Q: What does DFT (PBE) give for CdZn$_{3}$S$_{3}$Se (Cm)?
A: The softest optical mode frequency at q = 0 (negative if unstable) is 51.99 cm^-1, the mean clamped-ion dielectric constant is 6.254 and the direction-averaged n(0) is 2.501.

Q: What does DFT (PBEsol) give for SiGe$_{3}$C$_{4}$ (P-43m) (+1% uniaxial deformation along [001])?
A: The softest optical mode frequency at q = 0 (negative if unstable) is 209.5 cm^-1, the mean clamped-ion dielectric constant is 7.811 and the direction-averaged n(0) is 2.795.

Task: estimate the DFT (PBE) result for caesium hexafluorosilicate (Fm-3m).
Answer: softest optical mode frequency at q = 0 (negative if unstable) 58.02 cm^-1

Q: What does r2SCAN meta-GGA give for zirconium mononitride (P6$_{3}$/mmc) ((0001) biaxial strain, ε = +3%)?
A: The softest optical mode frequency at q = 0 (negative if unstable) is 157.6 cm^-1.

Q: What does DFT (PBE) give for BeSc$_{2}$P$_{2}$Te (P-6m2)?
A: The softest optical mode frequency at q = 0 (negative if unstable) is 62.48 cm^-1.

Q: What does RPBE give for zinc-blende AlP (F-43m) (-4.5% uniaxial strain along [110])?
A: The softest optical mode frequency at q = 0 (negative if unstable) is 424.4 cm^-1, the mean clamped-ion dielectric constant is 8.036 and the direction-averaged n(0) is 2.835.
When unstrained AlP (F-43m) is measured, the electronic permittivity is 7.54 and the refractive index is 2.97 (at the band gap energy).

Task: estimate the SevenNet-0+D3(BJ) (machine-learned potential) result for LaLuAl$_{2}$O$_{6}$ (Pm).
Answer: softest optical mode frequency at q = 0 (negative if unstable) -163.0 cm^-1

Task: estimate the DFT (PBEsol) result for cassiterite (stannic oxide) (-1.5% uniaxial deformation along [001]).
Answer: softest optical mode frequency at q = 0 (negative if unstable) 99.80 cm^-1

Task: estimate the DFT (PBE) result for Ti$_{2}$Si$_{3}$C$_{5}$ (R3m).
Answer: softest optical mode frequency at q = 0 (negative if unstable) 73.40 cm^-1

Task: estimate the PET-OMat-S (machine-learned potential) result for HfPt$_{2}$NiSi$_{4}$ (Pm).
Answer: softest optical mode frequency at q = 0 (negative if unstable) 75.45 cm^-1

Task: estimate the PET-OMat-S (machine-learned potential) result for Si$_{5}$C$_{3}$Ge$_{2}$ (R3m).
Answer: softest optical mode frequency at q = 0 (negative if unstable) -29.91 cm^-1

Task: estimate the DFT (PBEsol) result for InGaAlSb3 (Imm2) (+1% biaxial strain in the (100) plane).
Answer: softest optical mode frequency at q = 0 (negative if unstable) 42.27 cm^-1

Q: What does PET-OMAD-S (machine-learned potential) give for gamma-titanium monohydride (P4$_{2}$/mmc) ((001) biaxial strain, ε = +3%)?
A: The softest optical mode frequency at q = 0 (negative if unstable) is 220.6 cm^-1.

Task: estimate the PET-MAD-S 1.6 (machine-learned potential) result for Pt$_{4}$GeSn (P-6m2).
Answer: softest optical mode frequency at q = 0 (negative if unstable) -57.80 cm^-1

Task: estimate the DFT (PBEsol) result for Cd$_{2}$HgS$_{3}$ (I-4m2) ((001) biaxial strain, ε = -2%).
Answer: softest optical mode frequency at q = 0 (negative if unstable) 28.28 cm^-1

Q: What does PET-OMat-S+D3(BJ) (machine-learned potential) give for SrGaGeH (P3m1) ((10-10) biaxial strain, ε = -2%)?
A: The softest optical mode frequency at q = 0 (negative if unstable) is 130.4 cm^-1.